We ran LAK on a slab cut parallel to the (110) plane of BP (~10 Å thick) and found that its ionization potential (IP) is 5.90 eV.

We ran MACE-MPA-0 (machine-learned potential) on ordered Zr0.5Ti0.5S2 [#65] and found that its ΔHf is -1.28 eV/atom.

We ran r2SCAN+D3(BJ) on the (110) surface of ordered HgSe0.5Te0.5 [#26] (7.7 Å thick film) and found that its ionization potential (IP) is 5.25 eV.

We ran MACE-MPA-0 (machine-learned potential) on the Hf_Y defect (site 1 of 2) in Y2Ni2SiTe [#160] (1 in every 8 substituted) and found that its energy of substitution is 0.21 eV.

We ran DFT-PBEsol on Hf2CoCuGe2 [#160] and found that its lattice parameter a is 4.118 Å, its c-axis length is 20.17 Å, its density is 10.51 g/cm^3, its mean nearest-neighbor separation is 2.477 Å and its smallest interatomic separation is 2.414 Å.

When the Bi_Nb defect in beta-Nb2N (1 in every 18 substituted) is calculated with DFT-PBE, the electronic DOS in a window of about ±0.4 eV centered on the Fermi energy is 0.460 states/eV per atom.

We ran DFT-PBE on the (110) surface of fct CoPt (11.3 Å thick film) and found that its electronic DOS in a window of about ±0.2 eV centered on the Fermi energy is 1.308 states/eV per atom, its spin polarization near the Fermi level is -64.04 % and its largest atomic spin magnetic moment is 2.025 μ_B.

When the neutral H_i defect in NbC [#194] (36-atom simulation cell) is calculated with DFT-PBE, the maximum atomic displacement in the host lattice is 0.085 Å.

We ran CHGNet 0.3.0+D3(BJ) (machine-learned potential) on the (100) surface of Ba5P4 [#62] (8.3 Å thick film) (remark: doubtful) and found that its surface energy σ is 0.33 J/m^2.

We ran HSE06@PBE on an ultrathin sheet of ordered In0.5Ga0.5S0.5Se0.5 [#160] (1L nanosheet) (remark: doubtful) and found that its electron affinity χ is 3.70 eV.

When α-B [R-3m] is calculated with rev-vdW-DF2, the calculated widest gap in the density of states around EF is 1.536 eV and the calculated HOMO-LUMO gap is 1.536 eV. In experiments on B (phase not stated), the band gap is 1.55 eV (298 K).

We ran DFT (LDA) on the (100) surface of Ga3P2As [#119] (5.8 Å thick film) and found that its electron affinity χ is 5.26 eV.

When the (10-10) surface of TaMoN2 [P-3m1] (7.4 Å film) is calculated with DFT (LDA), the WF is 4.67 eV.

We ran WC on a neutral Li interstitial in LiBaF3 [Pm-3m] (40-atom cell, from the pure elements) (remark: doubtful: it includes the strain energy of another functional's geometry) and found that its E_form is 3.51 eV.

We ran DFT-PBE on the (110) surface of rock salt PbSe [#225] (13.2 Å thick film) and found that its ionization potential (IP) is 4.70 eV.

When the neutral V_P defect (next to 3 B and 1 Ga) in GaBP2 [#160] (+1% equibiaxial strain in (0001) ∥ cubic {111}, supercell size: 28 atoms) is calculated with DFT-PBE, the calculated HOMO-LUMO gap is 0.000 eV.

We ran DFT-PBEsol on SnPbCGe [#160] and found that its electronic DOS in a window of about ±0.4 eV centered on the Fermi energy is 0.403 states/eV per atom.

When a neutral Cu-on-Ni antisite (next to 2 Au, 1 Cu, 3 Fe and 6 Ni) in Fe2Ni2AuCu [Pm] (36-atom cell, from the pure elements) is calculated with PET-OMat-S (machine-learned potential), the E_form is 0.19 eV.

When the (110) surface of orthorhombic tridymite (SiO2) [#20] (4.3 Å thick film) is calculated with DFT-PBEsol, the calculated band-gap energy is 5.55 eV. When bulk SiO2 (α-quartz, P3121) is measured, the band gap is 8.9 eV.

We ran PBE+D3 on In3Sb3SeTe2S6 [#8] (remark: doubtful: the gap is so narrow that the bands may be inverted) and found that its CBM effective mass is 0.26 m_0.

We ran PBE+D3(BJ) on the (11-20) surface of AuCu2 [P-3m1] (4.1 Å film) and found that its WF is 4.64 eV.

We ran DFT-PBEsol on the neutral V_Cd defect in ordered Cd0.5Hg0.5S0.5Se0.5 [#156] (36-atom simulation cell) and found that its calculated widest gap in the density of states around EF is 0.375 eV and its calculated HOMO-LUMO gap is 0.000 eV.

We ran HSE06+D4 on the (11-20) surface of CuInPI [R3m] (6.2 Å film) and found that its ionization potential (IP) is 5.51 eV.

When beta-Si3N4 is calculated with DFT-r2SCAN, the V/N is 10.4 Å³ per atom. Measurements on Si3N4 (P63/m) find a volume of 10.39 Å³/atom (150 K, diffraction).